Simulation summary

| compound | space group | observed | method | atomic volume [Å3/atom] |
|---|---|---|---|---|
| Bi2ScLiCs2 | Ibam | - | r2SCAN+rVV10 | 38.2 |
| Co5CuLi4O12 | C2/m | - | r2SCAN+U | 8.9 |
| Rh5NiCr2 | I4/mmm | - | r2SCAN | 13.3 |
| DySb | Pm-3m | DySb (Fm-3m): volume = 29.12 Å³/atom (diffraction) | r2SCAN+rVV10 | 26.7 |
| Li5SbO4 | P21/m | - | r2SCAN | 11.1 |
| Mn2Na2S3 | C2/c | - | r2SCAN | 21.1 |
| NpLiCs2Br6 | Fm-3m | - | r2SCAN+U | 35.7 |
| CuPd3SrB | P6/mmm | - | r2SCAN | 16.1 |
| Ti2MnGa2 | P4/mbm | - | r2SCAN | 15.8 |
| Ga2Zn3La3 | Cmcm | - | r2SCAN | 23.7 |
| MgIn2Po4 | I-42m | - | r2SCAN+rVV10 | 37.7 |
| TbSmBr3 | C2/m | - | r2SCAN+rVV10 | 30.1 |
| C10H10ClCrNO3 | P-1 | - | r2SCAN+rVV10 | 10.6 |
| Pt2HfScCa | I-4m2 | - | r2SCAN | 22.5 |
| K3PuB2O6 | C2/m | - | r2SCAN+U | 15.3 |
| NiCuCsF5 | Imma | - | r2SCAN+U | 15.4 |
| MnHCl3 | P-1 | - | r2SCAN+U+rVV10 | 20.7 |
| Sn5Mg4 | I4/mmm | - | r2SCAN | 24.5 |
| C4H11NO3S | P21/c | volume = 8.63 Å³/atom (180 K, diffraction) | r2SCAN+rVV10 | 8.3 |
| C12H12N2O3S | P-1 | - | r2SCAN+rVV10 | 9.5 |
| ThCe5N6 | C2/m | - | r2SCAN | 16.7 |
| Zn2O10Se2 | P21/c | - | r2SCAN | 14.5 |
| Ga3Nb2Zr4C3 | C2/c | - | r2SCAN | 16.0 |
| Nb6FePt | Pm-3 | - | r2SCAN | 17.0 |